Computed values

When zinc blende boron phosphide ([110] axis strained by -3%, remaining dimensions unchanged) is calculated with r2SCAN, the strain energy per atom is 14.65 meV per atom and the uniaxial stress (tension positive) is -13.61 GPa.
We ran GFN1-xTB (tight binding) on silicon carbide (SiC) (R3̄m) (+0.8% [112̄0] uniaxial strain) and found that its mean atomic volume is 11.7 Å3/atom. Experimentally, unstrained SiC (27-layer polytype, R3m) has a volume of 10.34 Å³/atom (diffraction).
When alpha-V2O5 (Pmmn) (+3% biaxial strain in the (100) plane) is calculated with r2SCANh, the calculated bandgap energy is 3.10 eV. In the lab, unstrained V2O5 (Pmmn) shows a band gap of 2.1 eV.
When anatase-type SnO2 (I41/amd) is calculated with PBE (remark: doubtful: it includes the strain energy of another functional's geometry), the relative total energy (P63/mmc phase taken as zero) is -488.1 meV per atom.